## monteponite (CdO)
SevenNet-l3i5 (machine-learned potential) results
incompressibility: 127 GPa
observed: bulk modulus 148 GPa (monteponite, isothermal)

## Ti-Hf-In compound Ti12HfIn3 in Imm2
DFT-r2SCAN results
lattice parameter along the a axis: 5.956 Å
lattice constant b: 9.555 Å
length of lattice vector c: 10.24 Å
density: 6.254 g cm⁻³
average nearest-neighbour interatomic distance: 2.913 Å
shortest Hf nearest-neighbour distance: 2.936 Å

## Sc2PtAl4Sn2 in I4/mmm
SevenNet-0 (machine-learned potential) results
cell volume per atom: 20.1 Å^3/atom

## delafossite LaCuO2 in R-3m, biaxially strained by -0.8% in the (10-10) plane
PBEsol+D3(BJ)-ATM results
theoretical Eg (direct): 2.296 eV

## rubidium potassium cadmium oxide (RbKCdO2) in I4mm, ε_biax = +3% in the (001) plane, all other strains zero
DFT-r2SCAN results
CBM effective mass: 0.68 m₀

## molybdenum tantalum vanadium carbide (Mo2TaV3C4) in P-3m1
DFT-HSE06 results
formation energy per atom: -0.33 eV atom⁻¹

## calcium vanadium manganese phosphide (CaVMnP2) in I-4m2
rVV10 results
remark: doubtful: it relaxed to a cell whose proportions differ from the given one's by over 8%
mL (most magnetic element): 0.029 Bohr magnetons
Hill-averaged Poisson ratio: 0.334
longitudinal wave velocity of the polycrystalline aggregate: 4.999 km s⁻¹
S-wave velocity of the polycrystalline material: 2.499 km s⁻¹
Debye characteristic temperature from elastic data: 324.7 K

## 15R-ZnS, biaxially strained by +3% in the (0001) plane
DFT-r2SCAN results
CBM effective mass: 0.19 m₀
observed: unstrained ZnS (F-43m): electron mass 0.2 m_e (infrared cyclotron resonance in pulsed fields)

## Zr7Cr6 in R-3m
MACE-MPA-0 (machine-learned potential) results
formation energy per atom: 0.16 eV atom⁻¹

## LuNi2 in Fd-3m, on the lattice of ScNi2
DFT-HSE06 results
remark: without LO-TO splitting
maximum zone-center phonon frequency (no LO-TO splitting): 339 1/cm

## CS2 in P42/mnm, under 3 GPa pressure
HSE06+D3 results
relative volume variation: -29.33 %

## barium indium bismuth oxide (Ba2InBiO6) in P4/mmm, ordered P4/mmm structure with 67% unlike-atom pairs
MS0 results
energy relative to the ordered Fm-3m structure: 13.79 meV atom⁻¹